Formula & Space group & Case & measured & Method & Volume [Å3/atom] \\
\hline
TiO2 & P6222 & - & TiO2 (P42/mnm): volume = 10.39 Å³/atom (diffraction) & PBE+U & 20.3 \\
ordered In0.5Al0.5P & P-4m2 & uniaxially strained by -0.5% along [001] & - & GFN1-xTB (tight binding) & 23.7 \\
CdB2HfO6 & R-3 & +1.6% isotropic strain within the (0001) plane & - & PBEsol & 10.9 \\
Ta2MoVC4 & C2/m & +1% isotropic strain within the (001) plane & - & MACE-MPA-0 (machine-learned potential) & 10.6 \\
KLiBrI & R3m & at 1.5 gigapascals & - & MACE-MPA-0 (machine-learned potential) & 29.9 \\
anti-CdI2-type Ti2O & P-3m1 & - & - & PBE & 12.3 \\
SbNbTe4 & Imma & - & - & PET-OMAD-S (machine-learned potential) & 30.7 \\
ZrMoCoSi2 & I-4m2 & +1% isotropic strain within the (001) plane & - & MACE-MPA-0 (machine-learned potential) & 15.4 \\
Ga2Al2SbAs3 & R3m & +1.5% isotropic strain within the (11-20) plane & - & GFN1-xTB (tight binding) & 24.4 \\
Na2NiF4 & Pbam & - & - & PBE+U & 12.4 \\
2H-GaAs & - & - & GaAs (F-43m): volume = 22.59 Å³/atom (diffraction) & PBE & 24.0 \\
Pd & Fm-3m & at 20 gigapascals & Pd (Fm-3m) at ambient pressure: volume = 14.71 Å³/atom (diffraction) & GFN1-xTB (tight binding) & 14.3 \\